MnP-type IrSi (space group Pnma, #62), hydrogen interstitial defect (H_{i}) by r²SCAN => total magnetic moment of the cell with one extra H atom relative to the pristine cell 0.00 Bohr magnetons
KSc2SrZn8 (space group P6/mmm, #191) by r2SCAN+rVV10 => area-averaged γ of the equilibrium crystal shape (ECS) 0.90 J/m², fractional area of the dominant set of symmetry-equivalent faces on the Wulff polyhedron 44 %, flatness of the equilibrium crystal habit 2.09, elongation of the equilibrium crystal shape 1, equilibrium morphology sphericity 0.86, formation energy of a 5 nm nanoparticle -0.094 eV/atom
NbMoN3 (space group Cmcm) by GGA-PBEsol => magnetic moment 0.00 Bohr magnetons per atom
N4SiSnZn2 (space group Pna2_1, #33), (120) facet by r2SCAN+rVV10 => γ_surf 1.93 J/m²
AlPt5Sc2 (space group Pbam, #55), (100) facet by r²SCAN => E_vac − EF 4.04 eV
In2O7Sn2 (space group Fd-3m, #227), (111) facet by r²SCAN (remark: may be polar) => γ_surf 1.26 J/m²
AsBiSc3 (space group P4/nmm, #129) by r²SCAN => mass density 6.04 g/cm^3, formation energy with respect to competing phases 53 meV per atom, cohesion energy 4.44 eV/atom, N(EF) 0.38 per eV per atom
BeO3Zn2 (space group Imm2, #44) by r2SCAN for the defects, against the other code's G0W0 band edges => p-type pinning level above the G0W0 valence band edge 0.89 eV, n-type dopability limit EC − EF (EC from one-shot GW) -0.67 eV
L12 AlFe3 (space group Pm-3m, #221) by r²SCAN => E_f -0.18 eV/atom; vs experimental value: AlFe3 (Fm-3m): formation enthalpy = -78 kJ/mol, or -0.202 eV/atom (assessed experimental data)
O8Sr6Zr (space group Fm-3m, #225), arsenic dopant on a zirconium site (AsZr) by the study of a defect in HSE06 (with r2SCAN's lattice and size correction) => acceptor transition level of the defect above the valence band maximum (HSE06) 3.18 eV, deepest defect energy level above the VBM or below the CBM, whichever is closer (DFT-HSE06) 2.09 eV, As donor level below the conduction band minimum (HSE06) 2.09 eV
Si3Y5 (space group P6_3/mcm, #193), (0001) facet by r²SCAN (remark: on (0001), next to Y) => dissociation barrier of adsorbed H2 (r2SCAN) 0.00 eV, r2SCAN TS energy for H2 dissociation relative to the gas-phase molecule and clean surface -0.15 eV
Rb2Lu2Ti3O10 (space group Pbca) by r²SCAN => mass density 6.18 g/cm^3, formation energy with respect to competing phases 15 meV per atom, cohesion energy 6.36 eV/atom
AlBiMg2Mo6O24 (space group Pc, #7) by HSE => calculated minimum vertical gap between the valence and conduction bands 3.15 eV
Ba3Se5V (space group P-3c1, #165) by r2SCAN+rVV10 => B0 42 GPa
Ba5Sc6O14 (space group Cmc21) by r²SCAN => cell volume per atom 18.4 Å³/atom
CrV3O9 (space group P63/mmc) by r²SCAN => max. atomic moment 2.25 Bohr magnetons, saturation magnetisation μ_0M_s 0.00 T, energy change from FM to the most stable non-FM ordering -5 meV per magnetic atom
Bi2LiTe4 (space group R-3m, #166), (0001) facet by r2SCAN+rVV10 => E_vac − EF 5.58 eV
(C3AsN3BrF7)(C3AsN3F8)3 (space group P1) by HSE06+D3 => cell volume per atom 13.9 Å³/atom
Ca2Ge3Th2 (space group P2_13, #198), NM calculation by r²SCAN => mass density 6.69 g/cm^3, cohesion energy 4.71 eV/atom
MgZnSi2N4 (space group Pc), (210) surface by r2SCAN+rVV10 => γ_surf 2.51 J/m²
Al2HfRu3 (space group P-3m1, #164) by r²SCAN (remark: the magnetic order is undecided) => max. atomic moment 0.25 Bohr magnetons, saturation magnetisation μ_0M_s 0.00 T, magnitude of the spin polarization at the Fermi level 0.00 %, energy change from FM to the most stable non-FM ordering -1 meV per magnetic atom
MgZnSiO4 (space group P4122) by HSE => magnetic moment 0.00 Bohr magnetons per atom
Ba2O7Ta2 (space group Immm, #71) by r²SCAN => rigidity modulus 73 GPa, elastic modulus 184 GPa
Tc3P (space group C2/m) by r²SCAN => formation energy with respect to competing phases 30 meV per atom, N(EF) 0.56 per eV per atom